At the DFT (PBEsol) level, the lithium cadmium tin telluride Li2CdSnTe4 in I-42m, No. 121 shows an average volume per atom of 31.9 Å3/atom.
Experimentally, CuAlO2 (R-3m) has a volume of 10.04 Å³/atom (diffraction). According to LAK, the copper aluminum oxide CuAlO2 in R-3m, No. 166 has an average volume per atom of 9.5 Å3/atom.
At the DFT (PBEsol) level, the magnesium scandium hafnium oxide MgSc2HfO6 in R-3, No. 148 shows an average volume per atom of 12.0 Å3/atom.
At the hybrid DFT (HSE06) level, AgCuHgSnTe4 in I-4, No. 82 shows an average volume per atom of 32.0 Å3/atom.
At the r2SCAN+SOC level, the francium yttrium selenide FrYSe2 in R-3m, No. 166 (-1.6% [11-20] uniaxial strain) shows an average volume per atom of 33.1 Å3/atom.
At the vdW-DF-C09 level, Si2Se in Cmcm (at 2 GPa) shows an average volume per atom of 21.8 Å3/atom.
Experimentally, Mo (Im-3m) has a volume of 15.58 Å³/atom (diffraction). At the SevenNet-0 (machine-learned potential) level, ω-Mo shows an average volume per atom of 16.1 Å3/atom.
According to PET-OMat-S (machine-learned potential), the scandium zirconium nitride ScZr2N3 in P-3m1, No. 164 has an average volume per atom of 11.9 Å3/atom.
Experiment gives NaBeAs (P63/mmc) a volume of 18.85 Å³/atom (diffraction). According to DFT (PBEsol), the sodium beryllium arsenide NaBeAs in P6_3/mmc, No. 194 has an average volume per atom of 18.6 Å3/atom.
According to DFT (LDA), Sn2SiGe5 in Cm has an average volume per atom of 24.0 Å3/atom.
According to DFT (r2SCAN), MgSc2GeO6 in P-3m1, No. 164 (biaxially strained by -1.6% in the (0001) plane) has an average volume per atom of 11.9 Å3/atom.
As measured, WAlO4 (C2/m) has a volume of 9.78 Å³/atom (diffraction). At the PET-OMat-S (machine-learned potential) level, WAlO4 in C2/m (remark: doubtful) shows an average volume per atom of 10.6 Å3/atom.
At the DFT (PBEsol) level, La2YFeRu2Si6 in C2 shows an average volume per atom of 17.9 Å3/atom.
According to BEEF-vdW, the lutetium tantalum selenide LuTaSe4 in P2/c, No. 13 has an average volume per atom of 25.3 Å3/atom.
At the PET-OMat-S (machine-learned potential) level, CaAg3Zn2 intermetallic in P6/mmm, No. 191 shows an average volume per atom of 20.2 Å3/atom.
At the r2SCAN-L level, Ta2CO in P4/mmm, No. 123 shows an average volume per atom of 11.2 Å3/atom.
According to DFT (r2SCAN), BaMgAu2Ga intermetallic in I-4m2, No. 119 has an average volume per atom of 24.0 Å3/atom.
At the DFT (r2SCAN) level, the barium silver zinc arsenide BaAgZnAs2 in I-4m2, No. 119 shows an average volume per atom of 23.4 Å3/atom.
According to DFT (r2SCAN), In3P2As in Cm, No. 8 has an average volume per atom of 26.6 Å3/atom.
According to BLYP, the lead germanide PbGe in P3m1, No. 156 has an average volume per atom of 34.6 Å3/atom.
At the rVV10 level, FeTaCSe2 in P3m1, No. 156 shows an average volume per atom of 16.2 Å3/atom.
In experiments on Pt3Sn (Pm-3m), the volume is 16.00 Å³/atom (diffraction). According to DFT (r2SCAN), L12 Pt3Sn in Pm-3m has an average volume per atom of 16.3 Å3/atom.
According to hybrid DFT (HSE06), double perovskite Ba2ScNbO6 in Fm-3m has an average volume per atom of 13.9 Å3/atom.
Measurements on unstrained SiP (Cmc21) find a volume of 20.64 Å³/atom (293 K, diffraction). At the SevenNet-l3i5+D3(BJ) (machine-learned potential) level, SiP in R3m (+2% uniaxial strain along [1-100]) shows an average volume per atom of 19.7 Å3/atom.